Relaxed structures from a DFT study of Cd on Ba's site in BaTiO3 (P4mm)

They can include metastable forms and reference structures, such as a clean host or a free molecule. Learned potentials proposed many of the starting structures, and made any amorphous part.

A periodic cell (Ba11CdO36Ti12, charge +2), relaxed in HSE06 with forces of up to 0.13 eV/Å left:
60
Lattice="-3.972 -7.944 -4.1134 3.972 -7.944 4.1134 -7.944 3.972 4.1134" pbc="T T T"
Ti -2.114 -9.832 -2.186
O -4.045 -6.054 -2.091
O -3.987 -9.936 -1.969
O -1.967 -7.96 -1.99
O -1.998 -3.941 -2.015
O -6.081 -8.023 -1.846
Ti -6.101 -5.91 -1.804
Ba -0.05 -3.919 -0.05
Ba -4.019 -7.955 0.004
Ba -0.054 -7.943 -0.037
Ba -8.019 -3.937 -0.025
Ba -3.977 -3.918 -0.02
O -2.004 -9.934 0.133
O -9.96 -5.952 0.149
O -2.044 -5.951 0.082
O -5.98 -5.946 0.058
O -5.958 -1.991 0.107
O -1.96 -1.906 0.121
O -5.973 -9.968 0.18
O -0.827 -14.265 0.821
Ti -2.085 -9.859 1.937
Ti -2.072 -5.877 1.903
Ti -9.806 -1.99 1.915
Ti -5.896 -1.995 1.911
Ti -1.966 -1.855 1.916
Ti -6.052 -9.936 1.966
Ti -6.063 -5.948 2.036
O -1.987 -12.019 2.076
O -7.954 -9.925 2.096
O -3.952 -9.949 2.111
O 0.054 -9.909 2.1
O -1.99 -7.989 2.092
O -5.962 -7.914 2.108
O -7.903 -5.96 2.09
O -3.946 -5.956 2.082
O 0.048 -5.994 2.13
O -5.98 -3.983 2.081
O -1.984 -4.012 2.076
O -7.988 -1.981 2.071
O -4.023 -2.017 2.068
O -5.979 0.02 2.093
O -6.016 -11.911 2.186
O 2.048 -7.882 2.189
O 1.972 -4.054 2.157
Ba -3.984 -7.928 4.04
Ba -0.023 -7.946 4.044
Ba -3.98 -3.972 4.031
Ba -7.972 -7.918 4.076
Ba -0.067 -3.943 4.072
O -6.005 -1.987 4.14
Ba -4.042 -0.019 4.129
O -5.965 -5.922 4.197
O -5.962 -9.912 4.254
O -2.011 -5.946 4.253
Ti -6.033 -1.958 5.907
Ti -6.043 -5.979 6.044
Ti -2.076 -5.996 6.038
O 0.036 -5.969 6.145
O -3.964 -5.923 6.235
Cd -3.984 -4.001 7.634

A periodic cell (Ba11CdO36Ti12), relaxed in HSE06 with forces of up to 0.19 eV/Å left:
60
Lattice="-3.972 -7.944 -4.1134 3.972 -7.944 4.1134 -7.944 3.972 4.1134" pbc="T T T"
Ti -5.928 -6.019 -2.175
O -1.955 -11.908 -1.989
O -7.912 -5.93 -1.992
O -1.96 -3.939 -1.991
O -3.923 -9.918 -1.938
O -5.942 -7.901 -1.933
O -1.944 -7.92 -1.941
O -3.937 -5.915 -1.945
Ba -3.971 -7.925 -0.009
Ba -7.967 -3.964 -0.031
Ba -3.973 -3.953 -0.014
O -1.919 -1.918 0.143
O -1.933 -13.92 0.155
O -5.937 -9.907 0.186
O -1.969 -9.906 0.173
O -9.946 -5.913 0.152
O -5.938 -5.934 0.175
O -1.964 -5.938 0.161
O -5.939 -1.963 0.156
Ti -10.022 -5.877 1.935
Ti -10.007 -2.025 1.936
Ti -1.99 -1.956 1.929
Ti -2.003 -9.951 1.965
Ti -5.96 -9.889 1.978
Ti -2.029 -5.964 1.957
Ti -6.02 -5.927 1.968
Ti -6.008 -1.976 1.955
O -1.953 -11.87 2.127
O -3.945 -9.918 2.145
O 0.051 -9.899 2.133
O -5.936 -7.934 2.147
O -1.956 -7.904 2.144
O -7.889 -5.931 2.122
O -3.913 -5.93 2.137
O 0.065 -5.945 2.132
O -5.917 -3.94 2.134
O -1.941 -3.925 2.117
O -7.889 -1.965 2.114
O -3.9 -1.95 2.108
O -5.936 0.039 2.134
O -5.967 -11.897 2.173
O -7.903 -9.947 2.168
O 2.054 -7.925 2.16
Ba -7.959 -7.942 4.074
Ba -3.974 -7.924 4.094
Ba 0.024 -7.932 4.076
Ba -7.944 -3.952 4.096
Ba 0.008 -3.959 4.089
Ba -3.964 -3.938 4.06
Ba -7.96 0.038 4.072
Ba -3.98 0.022 4.092
O -5.972 -9.934 4.272
O -5.941 -5.935 4.266
O -1.961 -5.927 4.277
O -5.935 -1.96 4.263
Ti -5.986 -5.975 6.067
Ti -1.966 -5.96 6.075
Ti -5.998 -1.926 6.068
O -3.931 -5.909 6.263
Cd -3.987 -3.971 7.555

A periodic cell (Ba11CdO36Ti12, charge +1, net moment 1 μB), relaxed in HSE06 with forces of up to 0.12 eV/Å left:
60
Lattice="-3.972 -7.944 -4.1134 3.972 -7.944 4.1134 -7.944 3.972 4.1134" pbc="T T T"
Ti -5.955 -5.82 -2.197
O -1.971 -11.873 -2.006
O -5.932 -7.921 -1.979
O -7.872 -5.978 -1.976
O -3.984 -5.965 -1.958
O -1.983 -3.96 -2.005
O -3.96 -9.875 -1.949
O -1.952 -7.912 -1.941
Ba -7.973 -7.919 0.032
Ba -3.989 -7.916 0.01
Ba -7.97 -3.952 -0.021
Ba -3.979 -3.956 -0.018
O -1.962 -13.842 0.139
O -9.965 -5.88 0.148
O -1.92 -1.977 0.116
O -5.94 -9.904 0.188
O -1.981 -9.895 0.179
O -5.94 -5.928 0.177
O -1.976 -5.945 0.164
O -5.927 -1.955 0.155
Ti -10.018 -5.874 1.926
Ti -1.972 -2.064 1.902
Ti -10.025 -2.029 1.926
Ti -6.025 -1.97 1.946
Ti -5.97 -9.895 1.971
Ti -2.017 -9.87 1.963
Ti -2.031 -5.975 1.954
Ti -6.013 -5.921 1.963
O -1.959 -11.893 2.129
O 0.043 -9.897 2.133
O -5.94 -7.923 2.144
O -1.959 -7.921 2.138
O -7.9 -5.909 2.117
O -3.912 -5.936 2.141
O 0.056 -5.946 2.126
O -5.895 -3.921 2.135
O -1.945 -3.941 2.117
O -7.895 -1.968 2.101
O -3.85 -1.891 2.115
O -5.932 0.035 2.145
O -5.947 -11.905 2.158
O -7.899 -9.944 2.171
O -3.934 -9.909 2.153
O 2.074 -7.918 2.195
Ba -7.951 -7.911 4.052
Ba -3.99 -7.919 4.104
Ba 0.043 -7.926 4.08
Ba -7.936 -3.945 4.092
Ba -3.975 -3.941 4.075
Ba -0.01 -3.936 4.086
Ba -7.947 0.013 4.055
O -5.992 -9.958 4.267
O -5.945 -5.92 4.277
O -1.95 -5.942 4.272
O -5.932 -1.967 4.275
Ti -6.007 -5.98 6.079
Ti -1.991 -5.974 6.062
Ti -6.009 -1.933 6.081
O -3.922 -5.914 6.249
Cd -3.941 -3.977 7.572

A periodic cell (Ba11CdO36Ti12, charge +2), relaxed in DD-RSH-CAM with forces of up to 0.11 eV/Å left:
60
Lattice="-3.972 -7.944 -4.1134 3.972 -7.944 4.1134 -7.944 3.972 4.1134" pbc="T T T"
Ti -2.115 -9.827 -2.188
O -7.905 -5.969 -2.071
O -4.05 -6.044 -2.075
O -3.983 -9.935 -1.971
O -1.967 -7.959 -1.991
O -1.994 -3.939 -2.02
O -6.077 -8.027 -1.839
Ti -6.103 -5.912 -1.792
Ba -4.011 -7.96 0.008
Ba -0.055 -7.949 -0.037
Ba -8.024 -3.935 -0.022
Ba -3.975 -3.918 -0.023
O -2.007 -9.942 0.146
O -5.981 -5.952 0.072
O -2.038 -5.95 0.081
O -5.956 -1.987 0.114
O -1.961 -1.899 0.135
O -5.972 -9.972 0.192
O -9.964 -5.95 0.158
O -0.837 -14.247 0.851
Ti -2.084 -9.86 1.938
Ti -2.072 -5.882 1.89
Ti -9.806 -1.991 1.91
Ti -5.899 -1.995 1.912
Ti -1.965 -1.852 1.918
Ti -6.048 -9.935 1.966
Ti -6.063 -5.949 2.029
O -1.997 -12.022 2.095
O -7.956 -9.938 2.097
O -3.951 -9.948 2.113
O 0.06 -9.914 2.097
O -1.989 -7.993 2.093
O -5.965 -7.917 2.107
O -7.896 -5.957 2.09
O -3.939 -5.958 2.079
O 0.052 -5.992 2.115
O 1.971 -4.065 2.142
O -5.975 -3.986 2.076
O -1.984 -4.02 2.071
O -7.992 -1.984 2.067
O -4.024 -2.014 2.061
O -5.979 0.021 2.091
O -6.019 -11.909 2.184
O 2.048 -7.878 2.177
Ba -3.986 -7.928 4.036
Ba -0.025 -7.943 4.035
Ba -3.978 -3.977 4.019
Ba -7.976 -7.92 4.069
Ba -0.065 -3.94 4.066
O -6 -1.988 4.126
Ba -4.041 -0.02 4.128
Ba -7.993 0.059 4.058
O -5.966 -5.925 4.207
O -5.966 -9.916 4.258
O -2.006 -5.944 4.267
Ti -6.039 -1.961 5.886
Ti -6.039 -5.978 6.04
Ti -2.078 -5.995 6.043
O -3.963 -5.915 6.235
Cd -3.995 -3.981 7.616

A periodic cell (Ba11CdO36Ti12), relaxed in DD-RSH-CAM with forces of up to 0.20 eV/Å left:
60
Lattice="-3.972 -7.944 -4.1134 3.972 -7.944 4.1134 -7.944 3.972 4.1134" pbc="T T T"
Ti -5.927 -6.018 -2.179
O -1.958 -11.91 -1.993
O -7.912 -5.932 -1.991
O -3.937 -5.917 -1.952
O -1.964 -3.938 -1.995
O -3.922 -9.918 -1.945
O -5.943 -7.9 -1.941
O -1.95 -7.921 -1.949
Ba -3.972 -7.925 -0.009
Ba -7.963 -3.965 -0.032
Ba -3.974 -3.954 -0.014
O -1.925 -1.925 0.145
O -1.94 -13.914 0.162
O -5.936 -9.906 0.201
O -1.972 -9.904 0.182
O -9.943 -5.916 0.158
O -5.936 -5.937 0.185
O -1.967 -5.94 0.168
O -5.938 -1.963 0.163
Ti -10.021 -5.877 1.931
Ti -10.008 -2.028 1.932
Ti -1.986 -1.953 1.922
Ti -5.957 -9.888 1.982
Ti -2.004 -9.948 1.965
Ti -2.027 -5.962 1.955
Ti -6.017 -5.927 1.969
Ti -6.006 -1.977 1.952
O -1.954 -11.866 2.127
O -3.944 -9.917 2.147
O 0.053 -9.898 2.13
O -5.938 -7.934 2.149
O -1.957 -7.901 2.144
O -7.884 -5.93 2.122
O -3.909 -5.93 2.138
O 0.068 -5.944 2.128
O -5.918 -3.94 2.133
O -1.943 -3.924 2.117
O -7.884 -1.967 2.113
O -3.896 -1.951 2.108
O -5.938 0.038 2.132
O -5.968 -11.898 2.174
O -7.9 -9.949 2.171
O 2.052 -7.925 2.161
Ba -7.963 -7.939 4.072
Ba -3.974 -7.923 4.095
Ba 0.024 -7.931 4.077
Ba -7.948 -3.952 4.092
Ba 0.007 -3.957 4.088
Ba -3.961 -3.937 4.052
Ba -7.963 0.035 4.069
Ba -3.977 0.021 4.09
O -5.97 -9.932 4.277
O -5.942 -5.935 4.275
O -1.961 -5.927 4.288
O -5.935 -1.961 4.273
Ti -5.988 -5.977 6.068
Ti -1.964 -5.961 6.076
Ti -5.998 -1.927 6.068
O -3.93 -5.908 6.265
Cd -3.986 -3.971 7.529

A periodic cell (Ba11CdO36Ti12, charge +1, net moment 1 μB), relaxed in DD-RSH-CAM with forces of up to 0.16 eV/Å left:
60
Lattice="-3.972 -7.944 -4.1134 3.972 -7.944 4.1134 -7.944 3.972 4.1134" pbc="T T T"
Ti -5.957 -5.793 -2.198
O -1.967 -11.875 -2.012
O -3.964 -9.881 -1.955
O -5.923 -7.918 -1.989
O -7.865 -5.974 -1.977
O -3.984 -5.958 -1.964
O -1.983 -3.957 -2.007
O -1.956 -7.912 -1.942
Ba -7.971 -7.921 0.027
Ba -3.99 -7.915 0.013
Ba -3.988 -3.958 -0.026
Ba -7.978 -3.95 -0.028
O -1.962 -13.828 0.148
O -1.925 -1.995 0.124
O -5.937 -9.904 0.195
O -1.983 -9.888 0.192
O -1.98 -5.951 0.176
O -9.963 -5.886 0.155
O -5.939 -5.928 0.183
O -5.93 -1.955 0.164
Ti -10.032 -5.87 1.923
Ti -1.978 -2.092 1.9
Ti -10.035 -2.03 1.921
Ti -6.02 -1.97 1.947
Ti -5.969 -9.889 1.969
Ti -2.018 -9.862 1.965
Ti -2.03 -5.979 1.955
Ti -6.014 -5.924 1.959
O -1.962 -11.88 2.126
O 0.043 -9.892 2.131
O -1.96 -7.92 2.14
O 0.056 -5.951 2.13
O -7.898 -5.911 2.112
O -3.906 -5.939 2.139
O -1.944 -3.954 2.113
O -5.902 -3.925 2.127
O -7.886 -1.97 2.097
O -3.841 -1.903 2.115
O -5.934 0.036 2.147
O -5.948 -11.903 2.15
O -7.895 -9.939 2.168
O -3.932 -9.901 2.15
O -5.941 -7.923 2.15
O 2.075 -7.919 2.2
Ba -7.945 0.004 4.048
Ba -7.948 -7.905 4.051
Ba -3.996 -7.919 4.107
Ba 0.047 -7.926 4.086
Ba -7.932 -3.942 4.083
Ba -3.98 -3.941 4.069
Ba -0.011 -3.932 4.08
O -5.992 -9.952 4.27
O -5.945 -5.921 4.29
O -1.951 -5.942 4.283
O -5.929 -1.968 4.293
Ti -6.008 -5.98 6.084
Ti -1.985 -5.978 6.064
Ti -6.011 -1.937 6.089
O -3.913 -5.917 6.25
Cd -3.935 -3.975 7.546

A periodic cell (Ba11CdO36Ti12, charge +2), relaxed in r2SCAN with forces of up to 0.11 eV/Å left:
60
Lattice="-3.972 -7.944 -4.1134 3.972 -7.944 4.1134 -7.944 3.972 4.1134" pbc="T T T"
Ti -2.096 -9.84 -2.166
O -4.042 -6.053 -2.1
O -3.994 -9.926 -1.987
O -1.983 -7.95 -1.994
O -2.007 -3.947 -2.018
Ti -6.099 -5.929 -1.811
Ba -0.028 -11.886 -0.022
Ba -4.02 -7.954 0.013
Ba -0.059 -7.942 -0.02
Ba -8.014 -3.946 -0.013
Ba -3.982 -3.933 -0.015
Ba -0.042 -3.933 -0.042
O -5.977 -9.956 0.15
O -2.007 -9.929 0.107
O -9.992 -5.927 0.115
O -5.98 -5.944 0.063
O -2.045 -5.95 0.055
O -5.961 -1.985 0.077
O -1.943 -1.906 0.081
O -0.831 -14.292 0.778
Ti -2.061 -5.896 1.925
Ti -9.827 -1.987 1.929
Ti -5.906 -1.993 1.921
Ti -1.971 -1.878 1.928
Ti -6.041 -9.937 1.983
Ti -2.067 -9.868 1.954
O -1.991 -12.004 2.059
O -7.963 -9.931 2.103
O -3.962 -9.95 2.11
O 0.039 -9.909 2.096
O -1.994 -7.972 2.094
O -5.971 -7.916 2.113
O -7.932 -5.955 2.082
O 0.048 -5.989 2.128
Ti -6.046 -5.948 2.083
O -3.96 -5.95 2.083
O -5.985 -3.971 2.079
O -1.98 -4.001 2.071
O 1.968 -4.039 2.146
O -7.977 -1.98 2.066
O -4.006 -2.013 2.058
O -5.973 0.015 2.091
O -6.018 -11.917 2.169
O 2.058 -7.891 2.198
O -2.109 -0.062 2.245
Ba -3.993 -7.93 4.068
Ba -0.014 -7.94 4.065
Ba -3.973 -3.962 4.054
Ba -0.06 -3.934 4.084
O -5.994 -1.992 4.126
Ba -4.035 -0.005 4.134
O -5.986 -9.93 4.223
O -5.969 -5.912 4.177
O -2.009 -5.946 4.22
Ti -6.009 -1.968 5.919
Ti -2.061 -5.987 6.05
Ti -6.027 -5.958 6.082
O 0.009 -5.96 6.142
O -3.974 -5.926 6.223
Cd -3.936 -4.062 7.72

A periodic cell (Ba11CdO36Ti12, charge +1, net moment 1 μB), relaxed in DD-RSH-CAM with forces of up to 0.15 eV/Å left:
60
Lattice="-3.972 -7.944 -4.1134 3.972 -7.944 4.1134 -7.944 3.972 4.1134" pbc="T T T"
Ti -6.07 -5.966 -2.208
O -1.96 -11.973 -2
O -5.909 -7.952 -1.953
O -1.988 -7.943 -1.957
O -7.923 -5.985 -1.993
O -3.956 -5.989 -1.984
O -2.002 -4.046 -1.988
O -3.945 -9.946 -1.94
Ba -7.925 -3.98 -0.053
Ba -7.94 -7.94 0.004
Ba -3.962 -7.932 0.034
Ba -3.949 -3.954 0.022
O -1.991 -13.949 0.133
O -5.944 -9.938 0.199
O -1.959 -9.949 0.167
O -5.939 -5.977 0.195
O -1.96 -5.968 0.171
O -9.952 -5.928 0.166
O -5.922 -2.006 0.168
O -1.897 -1.95 0.157
Ti -1.985 -9.886 1.947
Ti -2.003 -5.886 1.95
Ti -9.97 -5.847 1.933
Ti -9.763 -1.985 1.916
Ti -1.885 -1.885 1.922
Ti -5.949 -9.883 1.989
Ti -5.994 -5.904 1.969
Ti -5.859 -1.947 1.951
O -1.9 -12.031 2.124
O -3.926 -9.99 2.126
O 0.055 -9.962 2.131
O -5.942 -8.005 2.147
O -1.957 -8.019 2.125
O -7.921 -5.955 2.117
O -3.915 -5.979 2.132
O 0.046 -5.996 2.121
O -5.924 -4.008 2.135
O -1.946 -4.003 2.114
O -7.926 -2.009 2.112
O -3.944 -1.984 2.099
O -5.937 -0.037 2.133
O -5.984 -11.984 2.166
O -7.907 -10.015 2.2
O 2.06 -8.024 2.15
Ba 0.029 -7.951 4.046
Ba -7.951 -7.972 4.065
Ba -3.942 -7.931 4.057
Ba -7.924 -3.959 4.101
Ba -3.951 -3.948 4.053
Ba -0.004 -3.947 4.074
Ba -7.924 0.019 4.091
O -5.899 -9.965 4.256
O -5.946 -5.985 4.267
O -1.96 -5.971 4.277
O -5.921 -2.003 4.282
Ti -6.001 -5.965 6.049
Ti -2.013 -5.956 6.06
Ti -5.994 -1.92 6.079
O -3.935 -5.99 6.242
Cd -3.982 -4.015 7.553
